Computed values

[DFT-PBEsol] AgSbS2 (space group I41/amd): cell volume per atom = 20 Å3/atom; vs measured: AgSbS2 (C2/c): volume = 23.17 Å³/atom (diffraction)
[MS1] IrSn2 (space group Fm-3m, #225), +1.5% biaxial strain in the (110) plane: cell volume per atom = 21 Å3/atom; vs measured: unstrained IrSn2 (Fm-3m): volume = 21.22 Å³/atom (diffraction)
[hybrid DFT (HSE06)] Mg3In2P4 (space group C2/c), at 6 GPa: cell volume per atom = 21 Å3/atom
[r2SCAN+rVV10] NiAu5In4 (space group C2/m, #12): cell volume per atom = 20 Å3/atom
[DFT-PBEsol] Ir3Fe3Pd (space group Cmcm, #63): cell volume per atom = 13 Å3/atom
[PET-OMAD-S (machine-learned potential)] KP6 (space group Pm-3m, #221): cell volume per atom = 28 Å3/atom
[PET-MAD-S 1.6+D3(BJ) (machine-learned potential)] hafnium trisulfide (HfS3) (space group P21/m, #11), -0.5% uniaxial strain along [010]: cell volume per atom = 20 Å3/atom
[PET-OMat-S (machine-learned potential)] CuSn5Sb4 (space group I4/mmm, #139): cell volume per atom = 28 Å3/atom
[hybrid DFT (HSE06)] Fe2AlSi (space group P4/mmm): cell volume per atom = 11 Å3/atom
[DFT-PBEsol] MgCu2SiSSe3 (space group Cm, #8), +0.8% biaxial strain in the (001) plane: cell volume per atom = 21 Å3/atom
[DFT-PBEsol] NaBaHfNbO6 (space group F-43m, #216): cell volume per atom = 13 Å3/atom
[DFT-PBEsol] Cu2CdSnTe4 (space group I-42m), -2.4% biaxial strain in the (110) plane: cell volume per atom = 29 Å3/atom
[DFT-PBEsol] In6GaP2Sb5 (space group R3m, #160): cell volume per atom = 31 Å3/atom
[MACE-MPA-0 (machine-learned potential)] NaLaSn2O6 (space group P4/mmm, #123): cell volume per atom = 14 Å3/atom
[hybrid DFT (HSE06)] SrIrNi (space group Imma, #74), +0.8% uniaxial strain along [100]: cell volume per atom = 18 Å3/atom
[r2SCAN+D3(BJ)] zirconium triselenide (ZrSe3) (space group P21/m, #11): cell volume per atom = 24 Å3/atom; vs measured: volume = 23.89 Å³/atom (diffraction)
[hybrid DFT (HSE06)] NaAgBaFeV2O8 (space group P3m1, #156), +2% biaxial strain in the (0001) plane: cell volume per atom = 13 Å3/atom
[DFT (LDA)] MgTi2Ga (space group I-4m2): cell volume per atom = 16 Å3/atom
[DFT-PBEsol] LaYSi2O7 (space group C2/m, #12), C2 order with 67% unlike pairs: cell volume per atom = 14 Å3/atom
[SevenNet-0 (machine-learned potential)] Ga4Al3PAs6 (space group R3m, #160): cell volume per atom = 23 Å3/atom
[SevenNet-0 (machine-learned potential)] Mg2Ga (space group C2/m, #12): cell volume per atom = 21 Å3/atom; vs measured: Mg2Ga (P-62c): volume = 20.15 Å³/atom (diffraction)
[r2SCAN+D3(BJ)] 4Hc-TaSe2 (space group P63mc), -0.5% biaxial strain in the (0001) plane: cell volume per atom = 22 Å3/atom; vs measured: unstrained TaSe2 (P63mc): volume = 21.75 Å³/atom (diffraction)
[PET-OMat-S (machine-learned potential)] Ca4SbBr5 (space group C2/m, #12), +3% uniaxial strain along [010]: cell volume per atom = 35 Å3/atom
[HSE06+D3] CTe14 (space group R-3m, #166): cell volume per atom = 41 Å3/atom